Computed values

[HSE06] Ca3 Cd2 Zn2 [Immm]: computed bandgap = 0.00 eV
[r2SCAN+D3(BJ)] ε-indium monoselenide [P-6m2], isolated sheet, 3 layers: computed bandgap = 1.25 eV [lab value: InSe (P-6m2): optical gap = 1.9 eV (film, 2 layers, 300 K, photoluminescence)]
[HSE06] FeCoSi [P-62m], (10-10) surface, 10.1 Å film: computed bandgap = 0.00 eV
[HSE06] Ag1 As2 Sc1, (101) surface slab, about 11 Å thick (on the ordered crystal's own axes): computed bandgap = 0.00 eV
[r²SCAN] B19 VPt [Pmma]: computed bandgap = 0.00 eV
[BEEF-vdW] C2 Ge5 Si1 [Pm]: computed bandgap = 0.00 eV
[HSE06] Sr4CaO5 [I4/m]: computed bandgap = 4.89 eV
[GW (G0W0@r2SCAN)] Ag1 In2 P1 Se2 [I-4m2]: computed bandgap = 0.68 eV
[HSE06] Pt6CuAgZn [Fmm2]: computed bandgap = 0.00 eV
[r²SCAN] Bi1 Sc3 Te2 [I4/mmm]: computed bandgap = 0.00 eV
[r²SCAN] Ga3 Mn1 Ni2(110) [P4/mmm], 5.8 Å film: computed bandgap = 0.00 eV
[N12-SX] CdZn3S3Se [Cm], (010) surface, 9.8 Å film: computed bandgap = 3.31 eV